{"compound": "L12 ScPt3", "space_group": "Pm-3m", "system": "+1.5% uniaxial strain along [001]", "method": "GGA-PBE", "density of electronic states g(E) within roughly 0.2 eV on either side of the Fermi level [states/eV per atom]": 0.678, "mean Fermi speed [10⁵ m/s]": 3.903}
{"compound": "TaAl2", "space_group": "I4/mmm", "method": "DFT-LDA", "volume [Å^3/atom]": 16}
{"compound": "fcc Al", "system": "-0.8% (111) biaxial strain", "method": "SevenNet-l3i5 (machine-learned potential)", "volume [Å^3/atom]": 16, "measured": "unstrained Al (Fm-3m): volume 16.41 Å³/atom (diffraction)"}
{"compound": "hexagonal Zn5Y", "space_group": "P6/mmm", "method": "PET-OMAD-S (machine-learned potential)", "G_Hill [GPa]": 50.08, "Young's modulus (Voigt–Reuss–Hill average) [GPa]": 126.3, "second-order elastic constant C11 [GPa]": 142.2, "second-order elastic constant C12 [GPa]": 56.11, "second-order elastic constant C13 [GPa]": 58.02, "second-order elastic constant C33 [GPa]": 167.4}
{"compound": "hexagonal Zn5Ca", "space_group": "P6/mmm", "method": "r²SCAN", "density of electronic states g(E) within roughly 0.2 eV on either side of the Fermi level [states/eV per atom]": 0.310, "Drude plasma energy ħω_p averaged over directions [eV]": 6.349, "intraband plasma energy for polarisation parallel to the basal plane [eV]": 6.017, "intraband plasma energy for polarisation parallel to the c axis [eV]": 6.965, "(ρλ)_avg over directions [10⁻¹⁶ Ω m²]": 11.82, "(ρλ)_ab [10⁻¹⁶ Ω m²]": 12.34}
{"compound": "B2 GaRu", "space_group": "Pm-3m", "system": "pressurized to 4.5 GPa", "method": "GGA-PBEsol", "density of electronic states g(E) within roughly 0.2 eV on either side of the Fermi level [states/eV per atom]": 0.862, "mean Fermi speed [10⁵ m/s]": 4.926, "Drude plasma energy ħω_p averaged over directions [eV]": 7.643, "(ρλ)_avg over directions [10⁻¹⁶ Ω m²]": 5.646}
{"compound": "cubic Na2S", "system": "-2% (001) biaxial strain", "method": "DFT-LDA", "volume [Å^3/atom]": 21, "measured": "unstrained Na2S (Fm-3m): volume 23.39 Å³/atom (diffraction)"}
{"compound": "tetragonal ZnBeS2", "space_group": "P-4m2", "system": "+1% axial strain in the [100] direction", "method": "r²SCAN", "computed bandgap energy [eV]": 3.5}
{"compound": "cubic TaAlBa2O6", "space_group": "Fm-3m", "method": "GGA-PBEsol", "ΔEf [eV atom⁻¹]": -3.2}
{"compound": "antifluorite Ca2Si", "method": "HSE06@PBE", "computed lowest direct bandgap [eV]": 1.134, "measured": "Ca2Si (Pnma): band gap 0.9 eV (298 K)"}
{"compound": "trigonal Cd2CaSb2", "space_group": "P-3m1", "method": "GGA-PBEsol", "second-order elastic constant C44 [GPa]": 14.94, "Poisson's ratio (Hill)": 0.304, "longitudinal acoustic velocity (polycrystalline average) [km s⁻¹]": 3.443, "transverse sound velocity vt of the polycrystalline aggregate [km s⁻¹]": 1.827, "ΘD (elastic) [K]": 200.3}
{"compound": "cubic MgPt", "space_group": "P2_13", "method": "GGA-PBEsol", "crystallographic density Dx [g/cm3]": 11.47, "average nearest-neighbor distance [Å]": 2.635, "unit cell dimension a [Å]": 5.028, "mean Mg-site bond distance (CN = 7) [Å]": 2.693, "measured": "a = 4.86 Å (B20)"}